{"compound": "Hg4S2SeTe", "space_group": "P1", "system": "P1-ordered, unlike-pair fraction 58%", "method": "DFT-PBE", "atomic volume [Å³/atom]": 30.8}
{"compound": "Ge2HfTiO6", "space_group": "Pmm2", "method": "SevenNet-0 (machine-learned potential)", "atomic volume [Å³/atom]": 13.3}
{"compound": "NiFeO2", "space_group": "C2/m", "system": "biaxial ε∥ = +2%, (100) plane", "method": "revPBE", "atomic volume [Å³/atom]": 10.0}
{"compound": "HAlO2", "space_group": "Cmc2_1", "method": "DFT (LDA)", "atomic volume [Å³/atom]": 7.5, "measured": "volume = 8.16 Å³/atom (diffraction)"}
{"compound": "Sn2Ge3Te5", "space_group": "Cm", "system": "+2.4% biaxial strain in the (001) plane", "method": "PET-MAD-S 1.6 (machine-learned potential)", "atomic volume [Å³/atom]": 30.0}
{"compound": "RbAg7Fe2O6", "space_group": "C2/m", "method": "PBE+U", "atomic volume [Å³/atom]": 16.6}
{"compound": "Ba2FeTaO6", "space_group": "Fm-3m", "method": "PBE+U", "atomic volume [Å³/atom]": 13.7}
{"compound": "Al2In3As5", "space_group": "R3m", "system": "biaxial ε∥ = +1%, (0001) plane", "method": "DFT-r2SCAN", "atomic volume [Å³/atom]": 26.5}
{"compound": "BiPtRhLi", "space_group": "F-43m", "system": "at 9 GPa", "method": "DFT-PBE", "atomic volume [Å³/atom]": 15.9}
{"compound": "buetschliite (CaK2C2O6)", "system": "biaxial ε∥ = -1.5%, (0001) plane", "method": "DFT-PBE", "atomic volume [Å³/atom]": 14.2, "measured": "unstrained CaK2C2O6 (R-3m): volume = 13.76 Å³/atom (diffraction)"}
{"compound": "cadmoselite (CdSe)", "method": "DFT-PBE", "atomic volume [Å³/atom]": 29.6, "measured": "volume = 28.05 Å³/atom (diffraction)"}
{"compound": "Sn3CdO4", "space_group": "Pmm2", "system": "at 4.5 GPa", "method": "r2SCAN+D3(BJ)", "atomic volume [Å³/atom]": 15.5}
{"compound": "BiTe", "space_group": "P-3m1", "method": "PET-OMat-S+D3(BJ) (machine-learned potential)", "atomic volume [Å³/atom]": 33.9, "measured": "volume = 33.94 Å³/atom (diffraction)"}
{"compound": "GeSc2S2Te2", "space_group": "I-4m2", "method": "SevenNet-0 (machine-learned potential)", "atomic volume [Å³/atom]": 24.9}
{"compound": "Al2B3N5", "space_group": "C2", "system": "+3% biaxial strain in the (001) plane", "method": "DFT-PBEsol", "atomic volume [Å³/atom]": 7.9}
{"compound": "NiCoGe2", "space_group": "Pmc2_1", "method": "DFT-PBE", "atomic volume [Å³/atom]": 13.5}
{"compound": "B6N5As", "space_group": "Cm", "method": "DFT-PBEsol", "atomic volume [Å³/atom]": 7.0}
{"compound": "Al3In2P2As3", "space_group": "Cm", "system": "uniaxial strain ∥ [001]: +0.8%", "method": "PET-OMAD-S (machine-learned potential)", "atomic volume [Å³/atom]": 23.9}
{"compound": "AlIn5Sb6", "space_group": "P3m1", "method": "PET-OMAD-S (machine-learned potential)", "atomic volume [Å³/atom]": 33.7}
{"compound": "Ge2CO6", "space_group": "C2", "method": "DFT-r2SCAN", "atomic volume [Å³/atom]": 11.1}
{"compound": "MgCdF4", "space_group": "Cmmm", "method": "PET-OMat-S (machine-learned potential)", "atomic volume [Å³/atom]": 13.7}
{"compound": "Li2Zn2AlSb", "space_group": "R3m", "system": "-1% uniaxial strain along [0001]", "method": "DFT (LDA)", "atomic volume [Å³/atom]": 17.4}
{"compound": "PbSnS2", "space_group": "P4/mmm", "method": "MACE-MPA-0 (machine-learned potential)", "atomic volume [Å³/atom]": 26.2}
{"compound": "Ba2ZrTiSe6", "space_group": "Pmm2", "system": "at 3 GPa", "method": "DFT (LDA)", "atomic volume [Å³/atom]": 25.0}
{"compound": "Al4Ba2AsP3", "space_group": "P2_1", "system": "uniaxial strain ∥ [100]: -0.5%", "method": "PBE+D4", "atomic volume [Å³/atom]": 23.9}
{"compound": "marcasite-type RuAs2", "system": "uniaxial strain ∥ [010]: -1.5%", "method": "DFT-PBEsol", "atomic volume [Å³/atom]": 16.4, "measured": "unstrained RuAs2 (Pnnm): volume = 16.61 Å³/atom (diffraction)"}
{"compound": "In2BSbAs2", "space_group": "Imm2", "method": "DFT-PBEsol", "atomic volume [Å³/atom]": 24.3}
{"compound": "Ta2Mo2S7Se", "space_group": "P3m1", "method": "PBE+D3(BJ)", "atomic volume [Å³/atom]": 18.4}
{"compound": "ZnCdTe2", "space_group": "P3m1", "system": "biaxial ε∥ = +0.5%, (0001) plane", "method": "PET-MAD-S 1.6 (machine-learned potential)", "atomic volume [Å³/atom]": 32.0}
{"compound": "CrVO3", "space_group": "R3c", "method": "vdW-DF-cx", "atomic volume [Å³/atom]": 9.5}
{"compound": "SnVS4", "space_group": "P-3m1", "method": "PBE+D3(BJ)", "atomic volume [Å³/atom]": 19.0}
{"compound": "CuSb4AlTe8", "space_group": "C2/m", "system": "uniaxial strain ∥ [010]: +2%", "method": "DFT (LDA)", "atomic volume [Å³/atom]": 28.1}